AsB3Ga2N4 (space group R3m) (+1.2% isotropic strain within the (0001) plane) was studied in PBE+D3(BJ), where its a equals 2.752 Å, its lattice parameter c equals 44.30 Å, its ρ_calc equals 5.193 g/cm^3, its average distance from each atom to its closest neighbor equals 1.717 Å, its minimum first-shell distance around Ga equals 1.840 Å and its longest Ga bond length in the first coordination shell equals 2.009 Å.

Ti2W5 (space group Fmmm) (+2% uniaxial strain parallel to [100]) was studied in PBEsol, where its a equals 3.209 Å, its b equals 4.463 Å, its lattice parameter c equals 30.91 Å, its ρ_calc equals 15.23 g/cm^3, its average distance from each atom to its closest neighbor equals 2.723 Å and its minimum first-shell distance around W equals 2.712 Å.

MnV3O6F2 (space group Amm2) was studied in PBE+U, where its a equals 12.29 Å, its b equals 6.339 Å and its lattice parameter c equals 6.713 Å.

O5S4W3 (space group Amm2) was studied in rev-vdW-DF2, where its a equals 3.762 Å, its b equals 7.574 Å, its lattice parameter c equals 17.60 Å, its ρ_calc equals 5.032 g/cm^3 and its average distance from each atom to its closest neighbor equals 1.981 Å.

Within PBEsol, CuP2 (space group P21/c) (+2.4% uniaxial strain parallel to [010]) is found to have an a of 5.698 Å, a b of 4.878 Å, a lattice parameter c of 7.369 Å, a ρ_calc of 4.412 g/cm^3, an average distance from each atom to its closest neighbor of 2.216 Å and a minimum first-shell distance around Cu of 2.245 Å. When CuP2 (P21/c) is measured, a = 5.8, b = 4.806, c = 7.526 Å (X-ray diffraction, on the paper's own axes). When unstrained CuP2 (CuP2 type, P21/c) is measured, the density is 4.2 g/cm³ (298 K).

MoSnS2Te2 (space group P-6m2) (at 4.5 GPa) was studied in rev-vdW-DF2, where its a equals 3.522 Å, its lattice parameter c equals 12.14 Å, its ρ_calc equals 6.799 g/cm^3, its average distance from each atom to its closest neighbor equals 2.661 Å, its minimum first-shell distance around Mo equals 2.714 Å and its longest Mo bond length in the first coordination shell equals 2.714 Å.

anti-Ruddlesden-Popper Ca4OSb2 (-3% isotropic strain within the (001) plane) was studied in PBEsol, where its a equals 4.510 Å, its lattice parameter c equals 16.44 Å, its ρ_calc equals 4.170 g/cm^3, its average distance from each atom to its closest neighbor equals 2.658 Å, its minimum first-shell distance around Sb equals 3.172 Å and its longest Sb bond length in the first coordination shell equals 3.220 Å. As measured, unstrained Ca4OSb2 (I4/mmm) has a = 4.677, c = 16.342 Å (diffraction).

chalcopyrite CuInSe2 (space group I-42d) (+2% uniaxial strain parallel to [001]) was studied in PBE, where its a equals 5.813 Å, its lattice parameter c equals 12.04 Å, its ρ_calc equals 5.492 g/cm^3, its average distance from each atom to its closest neighbor equals 2.499 Å, its minimum first-shell distance around Se equals 2.446 Å and its longest Se bond length in the first coordination shell equals 2.657 Å. As measured, unstrained CuInSe2 (chalcopyrite, I-42d) has a = 5.785, c = 11.56 Å (298 K) and a density of 5.74 g/cm³.

Within PBE, Al2Ga2GeO8 (space group C2/m) (+2.4% uniaxial strain parallel to [001]) is found to have an a of 12.31 Å, a b of 2.992 Å, a lattice parameter c of 9.606 Å, a ρ_calc of 4.567 g/cm^3, an average distance from each atom to its closest neighbor of 1.829 Å and a minimum first-shell distance around O of 1.769 Å.

Within PBE, InP3O9 (space group Cc) (+0.8% biaxial strain in the (001) plane) is found to have an a of 13.92 Å, a b of 6.747 Å, a lattice parameter c of 9.827 Å, a ρ_calc of 3.194 g/cm^3, an average distance from each atom to its closest neighbor of 1.573 Å and a minimum first-shell distance around P of 1.494 Å. In the lab, unstrained InP3O9 (monoclinic, Cc) shows a density of 3.41 g/cm³ (experimental density).

Within PBEsol, AlGaInN3 (space group P3m1) is found to have an a of 3.264 Å, a lattice parameter c of 16.07 Å, a ρ_calc of 5.678 g/cm^3 and an average distance from each atom to its closest neighbor of 1.947 Å.

Within PBE+D3(BJ), WMoSe4 (space group P-6m2) (+3% biaxial strain in the (0001) plane) is found to have an a of 3.378 Å, a lattice parameter c of 12.61 Å, a ρ_calc of 7.937 g/cm^3, an average distance from each atom to its closest neighbor of 2.552 Å, a minimum first-shell distance around Mo of 2.549 Å and a longest Mo bond length in the first coordination shell of 2.549 Å.

HfMoN2 (space group P-6) (+3% uniaxial strain parallel to [0001]) was studied in PBE, where its a equals 5.243 Å, its lattice parameter c equals 6.035 Å, its ρ_calc equals 10.49 g/cm^3, its average distance from each atom to its closest neighbor equals 2.073 Å, its minimum first-shell distance around Mo equals 1.996 Å and its longest Mo bond length in the first coordination shell equals 2.209 Å.

Within PBEsol, HgN2Ti2 (space group P4mm) (P = 5 GPa) is found to have an a of 3.847 Å, a lattice parameter c of 5.130 Å, a ρ_calc of 7.092 g/cm^3, an average distance from each atom to its closest neighbor of 2.024 Å, a minimum first-shell distance around Hg of 2.221 Å and a longest Hg bond length in the first coordination shell of 2.221 Å.

LiZnAuSn (space group F-43m) was studied in r2SCAN, where its a equals 6.535 Å, its ρ_calc equals 9.233 g/cm^3, its average distance from each atom to its closest neighbor equals 2.830 Å, its minimum first-shell distance around Sn equals 2.830 Å and its longest Sn bond length in the first coordination shell equals 2.830 Å.

Within PBEsol, BaO6SrTi2 (space group P4mm) is found to have an a of 3.934 Å, a lattice parameter c of 7.952 Å, a ρ_calc of 5.623 g/cm^3 and an average distance from each atom to its closest neighbor of 2.082 Å.